DFT results

Within DFT (r2SCAN), rhombohedral Rh2PtNiAl4 in R-3m (+4.5% shear deformation between [1-100] and [0001]) is found to have a calculated Eg of 0.00 eV. GaSc3SeTe5 in Pm was studied in hybrid DFT (HSE06) (remark: doubtful), where its calculated Eg equals 0.30 eV. Within DFT-PBEsol, tetragonal Ca3PbS4 in P4/mmm (at 6 gigapascals) is found to have a calculated Eg of 0.61 eV. Within LAK, hexagonal AlN in P63/mmc is found to have a calculated Eg of 6.03 eV. When AlN (P63mc) is measured, the band gap is 6.02 eV (298 K, direct). rhombohedral VN2S6 in R3 (+2.25% (0001) biaxial strain, out-of-plane dimension fixed) was studied in HISS, where its calculated Eg equals 0.00 eV. rhombohedral MoCuAl4 in R-3m was studied in HSE12, where its calculated Eg equals 0.00 eV. Within DFT (r2SCAN), wurtzite CdTe is found to have a calculated Eg of 1.21 eV. In experiments on CdTe (P63mc), the band gap is 1.47 eV (film, UV-Vis absorption). Within hybrid DFT (HSE06), trigonal Ga2PAs in P3m1 (-0.5% (0001) biaxial strain) is found to have a calculated Eg of 1.78 eV. Experimentally, unstrained Ga2PAs (alloy, F-43m) has a band gap of 2.0 eV (300 K). GeHfO3 in R3m was studied in DFT-PBEsol, where its calculated Eg equals 3.56 eV. trigonal BeCd2Te3 in P3m1 (+1.2% (0001) biaxial strain) was studied in DFT-PBEsol, where its calculated Eg equals 1.08 eV. Within hybrid DFT (HSE06), InHBr in Immm is found to have a calculated Eg of 2.02 eV. Within DFT (r2SCAN), tetragonal BaIr2Sb2 in I4/mmm is found to have a calculated Eg of 0.00 eV.